{"compound": "Sr2Sc2O5", "space_group": "C2/m", "system": "on the lattice of Ba2Sc2O5", "method": "revM06", "computed direct band gap [eV]": 6.279}
{"compound": "AgKF6", "space_group": "R-3m", "system": "at 1.5 gigapascals", "method": "DD-RSH-CAM", "computed direct band gap [eV]": 6.197}
{"compound": "ε-InSe", "space_group": "P-6m2", "system": "(0001) plane strained biaxially by +2.4%, remaining dimensions unchanged", "method": "r²SCANh", "computed direct band gap [eV]": 0.915, "expt.": "unstrained InSe (P-6m2): band gap = 1.31 eV (4 K, near-band-edge photoluminescence peak)"}
{"compound": "InHg2AgTe4", "space_group": "I-42m", "method": "r²SCAN", "remark": "doubtful: the gap is so narrow that the bands may be crossed or inverted", "computed direct band gap [eV]": 0.033}
{"compound": "half-Heusler PtHfGe", "system": "uniaxially strained by +1.2% along [001]", "method": "LDA (VWN)", "remark": "doubtful: the result may owe much to the strain of another method's geometry", "computed direct band gap [eV]": 1.022}
{"compound": "LaGe2NbO8", "space_group": "I-4", "method": "r²SCAN", "computed direct band gap [eV]": 3.167}
{"compound": "CuAu-type GaCuS2", "method": "WC", "computed direct band gap [eV]": 0.454, "expt.": "GaCuS2 (chalcopyrite, I-42d): band gap = 2.43 eV (300 K)"}
{"compound": "Zn2HgCdS4", "space_group": "Cm", "system": "uniaxially strained by -0.75% along [010]", "method": "HSE", "computed direct band gap [eV]": 2.010}
{"compound": "LiS", "space_group": "P-1", "method": "HSE", "computed direct band gap [eV]": 3.144}
{"compound": "Nb2SrBa3O9", "space_group": "P-3m1", "system": "uniaxially strained by +1% along [11-20]", "method": "evGW0@r²SCAN", "computed direct band gap [eV]": 4.912}
{"compound": "ZnAgAsS4", "space_group": "I-4", "method": "HSE", "computed direct band gap [eV]": 2.859}
{"compound": "LaCa4B3O10", "space_group": "Cm", "system": "at 7.5 gigapascals", "method": "HSE", "computed direct band gap [eV]": 6.408}
{"compound": "HfZrNiS4", "space_group": "Cm", "system": "-1% biaxial strain in the (001) plane", "method": "HISS", "computed direct band gap [eV]": 1.132, "total energy per atom referenced to zero strain [meV per atom]": 2.086, "avg. in-plane stress (+ = tension) [GPa]": -1.795}
{"compound": "LaTlF4", "space_group": "P4/mmm", "method": "RS-DDH", "computed direct band gap [eV]": 6.714}
{"compound": "LuLaO3", "space_group": "Pnma", "system": "(001) in-plane biaxial strain of -1%", "method": "GGA-PBEsol", "computed direct band gap [eV]": 4.047, "expt.": "LuLaO3 (Pnma): optical gap = 5.6 eV (at an unstated temperature, on a single crystal)"}
{"compound": "ZrMgN2", "space_group": "R-3m", "system": "(0001) in-plane biaxial strain of +2%", "method": "QSGW", "computed direct band gap [eV]": 3.515}
{"compound": "CdGaSbTe", "space_group": "R3m", "system": "on the lattice of HgGaSbTe", "method": "r²SCAN+D3(BJ)-ATM", "computed direct band gap [eV]": 0.313}
{"compound": "Al2In2P3As", "space_group": "R3m", "system": "(0001) plane strained biaxially by +3%, remaining dimensions unchanged", "method": "GGA-PBEsol", "computed direct band gap [eV]": 0.628}
{"compound": "2H-NiBaO3", "system": "(0001) in-plane biaxial strain of +2%", "method": "r²SCAN50", "computed direct band gap [eV]": 6.125}
{"compound": "InCuSr2O3Se", "space_group": "P4/nmm", "system": "cell parameters taken from Sr2CuInO3S", "method": "evGW0@r²SCAN", "computed direct band gap [eV]": 1.872, "expt.": "unstrained InCuSr2O3Se (P4/nmm): band gap = 1.88 eV (powder, diffuse reflectance)"}
{"compound": "AgAlTe2", "space_group": "I-42d", "system": "+1.6% biaxial strain in the (110) plane, other dimensions held", "method": "r²SCAN", "computed direct band gap [eV]": 1.565, "expt.": "unstrained AgAlTe2 (chalcopyrite, I-42d): band gap = 2.27 eV (300 K)"}
{"compound": "ilmenite-type LiNbO3", "space_group": "R-3", "system": "+3% shear strain between [1-100] and [11-20]", "method": "HISS", "computed direct band gap [eV]": 6.359, "total energy per atom referenced to zero strain [meV per atom]": 1.903, "τ_shear [GPa]": 1.830, "expt.": "unstrained LiNbO3 (R3c): smallest direct gap = 4.0 eV (single crystal, 298 K, direct transition)"}
{"compound": "Al3P2Bi", "space_group": "P-4m2", "system": "cell parameters taken from Al3P2Sb", "method": "HSE", "computed direct band gap [eV]": 0.725}
{"compound": "HfS3", "space_group": "P2_1/m", "system": "uniaxially strained by +1% along [100]", "method": "r²SCAN+D3(BJ)", "computed direct band gap [eV]": 1.502, "expt.": "HfS3 (monoclinic ZrSe3-type, P21/m): smallest direct gap = 2.3 eV (nanostructure, UV-vis-NIR absorption)"}